{"compound": "CsCl-type VRu", "method": "PBEsol", "V/N [Å³/atom]": 13, "lab value": "volume = 13.37 Å³/atom (diffraction)"}
{"compound": "La2AlTe", "space_group": "R-3m", "method": "PBEsol", "lowest Γ-point phonon frequency excluding acoustic modes (imaginary reported as negative) [cm^-1]": 94.86}
{"compound": "orthorhombic BaSrMg5Hg5", "space_group": "No. 47", "method": "r2SCAN", "theoretical density [g/cm³]": 7.209, "⟨d_NN⟩ [Å]": 3.014, "lattice constant a [Å]": 4.777, "unit-cell parameter b [Å]": 6.135, "lattice constant c [Å]": 10.61, "mean first-shell distance at the Hg site [Å]": 2.998}
{"compound": "PuAl", "space_group": "P4/mmm", "method": "OFR2", "computed band-gap energy [eV]": 0.0}
{"compound": "hexagonal V2GaB", "space_group": "No. 194", "method": "HSE06", "formation energy per atom [eV per atom]": -0.5}
{"compound": "trigonal HfPt2Se5Te", "space_group": "No. 156", "system": "ε_biax = -1.5% in the (0001) plane", "method": "r2SCAN+rVV10", "V/N [Å³/atom]": 23}
{"compound": "tetragonal PbVNO2", "space_group": "No. 123", "method": "rSCAN", "V/N [Å³/atom]": 12}
{"compound": "orthorhombic CdHgZn2S4", "space_group": "No. 39", "method": "r2SCAN", "V/N [Å³/atom]": 22}
{"compound": "orthorhombic Ga2BN3", "space_group": "No. 44", "system": "at 7.5 GPa", "method": "GAM", "lowest Γ-point phonon frequency excluding acoustic modes (imaginary reported as negative) [cm^-1]": 156.7}
{"compound": "cubic La2SbTe", "space_group": "No. 227", "method": "r2SCAN", "remark": "doubtful: it includes the strain energy of another functional's geometry", "formation energy per atom [eV per atom]": -1.7}
{"compound": "LaNi2Ge", "space_group": "Cmcm", "system": "-1.6% biaxial strain in the (001) plane", "method": "PBEsol", "V/N [Å³/atom]": 17}
{"compound": "Gd3Sn7", "space_group": "Cmmm", "method": "PBEsol", "longitudinal sound velocity v_l (polycrystalline) [km s⁻¹]": 3.657, "v_t (polycrystal) [km s⁻¹]": 2.100, "elastic-constant Debye temperature T_D [K]": 236.4}
{"compound": "hexagonal La2ScFeO6", "space_group": "No. 187", "method": "SevenNet-0 (machine-learned potential)", "lowest Γ-point phonon frequency excluding acoustic modes (imaginary reported as negative) [cm^-1]": 56.57}
{"compound": "tetragonal CdHgS2", "space_group": "No. 123", "method": "MN12-L", "DOS near E_F (about ±0.2 eV) [states/eV per atom]": 0.232, "mean carrier speed at the Fermi energy [10⁵ m/s]": 4.919}
{"compound": "orthorhombic Mn3Co4Al", "space_group": "No. 65", "system": "ε_biax = +1.5% in the (001) plane", "method": "PBEsol", "largest Mn–ligand distance in the first coordination shell [Å]": 2.444, "(001) out-of-plane strain [%]": -1.498}
{"compound": "orthorhombic Cd4S3Se", "space_group": "No. 25", "method": "r2SCAN+rVV10", "formation energy per atom [eV per atom]": -0.6}
{"compound": "Fe4CoNi3B4", "space_group": "Amm2", "method": "r2SCAN", "net magnetization [μB/atom]": 1.0}
{"compound": "monoclinic GaAl7P2As6", "space_group": "No. 6", "system": "ε_biax = -2% in the (100) plane", "method": "LDA", "electron band mass [m₀]": 0.32}
{"compound": "rhombohedral Sr2OsBiO6", "space_group": "No. 148", "method": "LAK", "remark": "doubtful: the run may have ended in a false, metastable or unconverged electronic or spin state", "computed band-gap energy [eV]": 0.0}
{"compound": "tetragonal FePd6Ni", "space_group": "No. 123", "method": "TM", "DOS near E_F (about ±0.2 eV) [states/eV per atom]": 1.131, "near-E_F spin polarization [%]": -49.17, "largest single-site spin moment (m_max) [Bohr magnetons]": 3.267}
{"compound": "orthorhombic Co3NiIn12", "space_group": "No. 38", "method": "PBEsol", "V/N [Å³/atom]": 20}
{"compound": "orthorhombic MnRu5", "space_group": "No. 38", "method": "PBEsol", "DOS near E_F (about ±0.2 eV) [states/eV per atom]": 0.901}
{"compound": "monoclinic nickel diphosphate", "space_group": "No. 12", "method": "PBEsol", "largest single-site spin moment (m_max) [Bohr magnetons]": 1.623}
{"compound": "monoclinic In5AlP4Sb2", "space_group": "No. 8", "system": "uniaxial strain ε = -0.5% along [010]", "method": "HSE06", "computed minimum direct band gap [eV]": 0.428}
{"compound": "orthorhombic Mn2Ru2PdPt5Ni6", "space_group": "No. 42", "method": "r2SCAN", "formation energy per atom [eV per atom]": -0.2}
{"compound": "scheelite-type strontium tungsten oxide", "system": "uniaxial strain ε = +1.5% along [110]", "method": "HSE06+BSE", "E_B of the lowest-lying direct exciton [eV]": 1.842, "E_opt (first bright exciton) [eV]": 4.572, "589 nm refractive index with excitonic contributions included": 1.936, "lab value": "unstrained SrWO4 (I41/a): refractive index = 1.8719 (at 589 nm, along c)"}
{"compound": "tetragonal Cs2MgZnP2", "space_group": "No. 115", "method": "HSE06", "computed band-gap energy [eV]": 1.5}
{"compound": "rhombohedral K3Ag3SbAs", "space_group": "No. 160", "system": "at 1.5 GPa", "method": "HISS", "computed band-gap energy [eV]": 1.9}
{"compound": "orthorhombic Co2PtAl4", "space_group": "No. 44", "method": "r2SCAN", "DOS near E_F (about ±0.2 eV) [states/eV per atom]": 0.437, "Hill-averaged shear modulus G_H [GPa]": 68.41, "Young's modulus E in the Hill approximation [GPa]": 179.3, "Voigt-Reuss-Hill Poisson ratio ν_VRH": 0.310, "longitudinal sound velocity v_l (polycrystalline) [km s⁻¹]": 5.739, "v_t (polycrystal) [km s⁻¹]": 3.010}
{"compound": "cubic Lu4P3Bi", "space_group": "No. 221", "method": "LDA", "bulk modulus [GPa]": 92}
{"compound": "monoclinic Ba3Cu6SiGe2", "space_group": "No. 12", "method": "r2SCAN", "lattice constant a [Å]": 7.309, "unit-cell parameter b [Å]": 12.66, "lattice constant c [Å]": 6.151, "theoretical density [g/cm³]": 6.147, "⟨d_NN⟩ [Å]": 2.620, "β (conventional cell) [degrees]": 113.4}
{"compound": "monoclinic C2H5F6N2Sb", "space_group": "No. 14", "method": "r2SCAN+D4", "electron band mass [m₀]": 1.21}